Computed values

tin zinc telluride SnZn$_{3}$Te$_{4}$ (space group P$\bar{4}$3m)
functional: r2SCAN meta-GGA
volume: 33 Å³/atom

yttrium indium nitride Y$_{3}$InN (space group Pm$\bar{3}$m)
functional: AM05+U
volume: 22 Å³/atom

TaVC2 (space group P4/mmm)
functional: PET-MAD-S 1.6 (machine-learned potential)
volume: 10 Å³/atom

intermetallic Ta$_{2}$AlCo$_{5}$ (space group C222), +2.4% uniaxial strain along [100]
functional: MACE-MPA-0 (machine-learned potential)
volume: 13 Å³/atom

intermetallic Ag$_{3}$Zn (space group I4/mmm)
functional: r2SCAN meta-GGA
volume: 16 Å³/atom

VIr3 (space group P63/mmc)
functional: PET-OMat-S (machine-learned potential)
volume: 14 Å³/atom
lab value: VIr3 (Pm-3m): volume = 13.85 Å³/atom (diffraction)

lanthanum cobalt iodide La$_{2}$Co$_{2}$I (space group P$\bar{6}$m2)
functional: SCAN
volume: 25 Å³/atom

HfNb$_{3}$CN$_{3}$ (space group P4mm)
functional: r2SCAN meta-GGA
volume: 11 Å³/atom

ZnTiF6 (space group P-1)
functional: CHGNet 0.3.0 (machine-learned potential)
volume: 14 Å³/atom

cadmium mercury telluride CdHgTe$_{2}$ (space group I$\bar{4}$2d)
functional: DFT (PBEsol)
volume: 34 Å³/atom

CuAg$_{2}$SiS$_{4}$ (space group I$\bar{4}$)
functional: DFT (PBEsol)
volume: 19 Å³/atom

intermetallic V$_{2}$W (space group C2/m)
functional: DFT (PBEsol)
volume: 14 Å³/atom

intermetallic RhPt$_{5}$ (space group Cmmm), +3% biaxial strain in the (010) plane
functional: DFT (PBEsol)
volume: 15 Å³/atom

TaLa$_{2}$NaS$_{4}$O$_{2}$ (space group P1)
functional: BLYP
volume: 23 Å³/atom

HfTi3Mo2Pt2 (space group I4mm), +2.4% biaxial strain in the (110) plane
functional: vdW-DF2
volume: 18 Å³/atom

Ga$_{6}$P$_{3}$As$_{2}$Sb (space group Pmm2)
functional: PET-MAD-S 1.6 (machine-learned potential)
volume: 22 Å³/atom

hexagonal La$_{2}$O$_{3}$ (space group P$\bar{3}$m1), +1% uniaxial strain along [1-100]
functional: r2SCAN meta-GGA
volume: 16 Å³/atom
lab value: unstrained La2O3 (Ia-3): volume = 18.62 Å³/atom (diffraction)

RuGe (space group Pm-3m)
functional: DFT-LDA
volume: 13 Å³/atom

gold copper indium oxide AuCuIn$_{2}$O$_{4}$ (space group P$\bar{6}$m2), at 4 GPa
functional: HISS
volume: 14 Å³/atom

MgGa2Se4 (space group Fd-3m)
functional: MACE-MPA-0 (machine-learned potential)
volume: 23 Å³/atom

intermetallic TiVW (space group I4mm)
functional: SCAN+rVV10
volume: 15 Å³/atom

CoRh2Ni3Zn6 (space group Immm)
functional: MACE-MPA-0 (machine-learned potential)
volume: 13 Å³/atom

Lu2BiSbO8 (space group C2)
functional: SevenNet-0 (machine-learned potential)
volume: 13 Å³/atom

intermetallic Sc$_{2}$CuAg$_{2}$ (space group I4/mmm)
functional: PET-OMat-S (machine-learned potential)
volume: 18 Å³/atom

strontium silver silicide SrAgSi$_{3}$ (space group I4mm), +2.4% biaxial strain in the (110) plane
functional: r2SCAN+D3(BJ)
volume: 20 Å³/atom

4H-Ag (space group P6$_{3}$/mmc), +1.2% uniaxial strain along [11-20]
functional: HSE06 hybrid DFT
volume: 18 Å³/atom
lab value: unstrained Ag (P63/mmc): volume = 18.04 Å³/atom (diffraction)

SnZn$_{2}$SiAs$_{4}$ (space group I$\bar{4}$2m)
functional: r2SCAN meta-GGA
volume: 23 Å³/atom

intermetallic V$_{4}$CoAg (space group P4/mmm)
functional: r2SCAN+rVV10
volume: 13 Å³/atom

1T-HfS$_{2}$ (space group P$\bar{3}$m1), -0.75% uniaxial strain along [11-20]
functional: r2SCAN+D3(BJ)
volume: 22 Å³/atom

potassium tantalum niobium oxide K$_{2}$TaNbO$_{6}$ (space group R3m)
functional: DFT (PBEsol)
volume: 13 Å³/atom

KAuF6 (space group R-3m)
functional: DFT-LDA
volume: 13 Å³/atom
lab value: volume = 14.83 Å³/atom (diffraction)

Y2O2Te (space group I4/mmm), +0.8% uniaxial strain along [100]
functional: HSE06 hybrid DFT
volume: 19 Å³/atom